Calculated properties

Crystal; Space group; lab value; Method; Formation energy per atom [eV/atom]
La2HPO2; Cmcm; -; r²SCAN+D4; -2.53
Ga2HgS2; R-3m; -; r²SCAN+rVV10; -0.55
TaCu3O4; Cmmm; -; r2SCAN; -1.50
CuBe4O5; C2; -; r²SCAN+U; -2.47
Ar2CrF10; R-3m; -; r²SCAN+rVV10; -1.03
N2H8K10LiZn6RhF28; P1; -; r²SCAN+rVV10; -2.43
Sb4O5F2; P2_1/c; -; r²SCAN+D4; -1.67
W3Nb2HfMgLi2O18; P3; -; HSE06; -2.52
UInBa2S6; P2_1/c; -; r2SCAN; -1.80
SrWO4; I41/amd; SrWO4 (I41/a): formation enthalpy = -1639 kJ/mol (298 K, Barin's thermochemical tables); r²SCAN+rVV10; -2.86
ZrSc2N2; Immm; -; r2SCAN; -1.67
CaLi2H4; Pnma; -; r2SCAN; -0.48
BiPdLi; P6_3/mmc; -; r2SCAN; -0.44
In6Cu3TlGeTe13; R3; -; r²SCAN+rVV10; -0.31
Sn2Cu3Pd3; P-6m2; -; r2SCAN; -0.24
IrW3B3; Cmcm; -; r2SCAN; -0.32